YAu2 (I4/mmm): calculated and measured properties

### Lattice constant a
| source | value | notes |
|---|---|---|
| DFT-HSE06 | 3.725 Å | calculated |
| DFT (LDA) | 3.647 Å | calculated |
| SCAN | 3.705 Å | calculated |
| MS2 | 3.69 Å | calculated |
| r²SCAN+D4 | 3.711 Å | calculated |
| DFT-PBE | 3.75 Å | calculated |
| r²SCANh | 3.721 Å | calculated |
| vdW-DF2 | 3.885 Å | calculated |
| DFT-r2SCAN | 3.727 Å | calculated |
| vdW-DF-cx | 3.688 Å | calculated |
| r²SCAN+D3 | 3.699 Å | calculated |
| rev-vdW-DF2 | 3.719 Å | calculated |
| DFT-PBEsol | 3.681 Å | calculated |
| LAK | 3.808 Å | calculated |
| lab | 3.691 Å | MoSi2 type |

### Formation energy
| source | value | notes |
|---|---|---|
| DFT-HSE06 | -0.884 eV/atom | calculated |
| DFT-r2SCAN | -0.919 eV/atom | calculated |
| DFT-PBE | -0.88 eV/atom | calculated |
| rVV10 | -0.892 eV/atom | calculated |
| vdW-DF3-opt2 | -0.918 eV/atom | calculated |
| DFT (LDA) | -0.907 eV/atom | calculated |
| RPBE | -0.865 eV/atom | calculated |
| MACE-MPA-0 (a learned potential that was trained on PBE), at its own relaxed structure and not DFT's | -0.863 eV/atom | calculated |
| BEEF-vdW | -0.855 eV/atom | calculated |
| SCAN | -1.061 eV/atom | calculated |
| DFT-PBEsol | -0.876 eV/atom | calculated |
| PBE0 | -0.884 eV/atom | calculated |
| RPA, on the r²SCAN structure | -0.88 eV/atom | calculated |
| B3LYP | -0.997 eV/atom | calculated |
| lab | -253.8 kJ/mol, or -0.8768 eV/atom | formation enthalpy, high-temperature direct synthesis calorimetry |

### Lattice constant c
| source | value | notes |
|---|---|---|
| B3LYP | 9.129 Å | calculated |
| BLYP | 9.181 Å | calculated |
| rev-vdW-DF2 | 9.007 Å | calculated |
| DFT-PBEsol | 8.937 Å | calculated |
| DFT-r2SCAN | 9.012 Å | calculated |
| LAK | 9.248 Å | calculated |
| PBE0 | 9.036 Å | calculated |
| r²SCAN+D3 | 8.981 Å | calculated |
| DFT-PBE | 9.071 Å | calculated |
| DFT (LDA) | 8.854 Å | calculated |
| r²SCAN+D4 | 8.993 Å | calculated |
| DFT-HSE06 | 9.021 Å | calculated |
| SCAN | 8.95 Å | calculated |
| vdW-DF-cx | 8.962 Å | calculated |
| lab | 8.959 Å | MoSi2 type |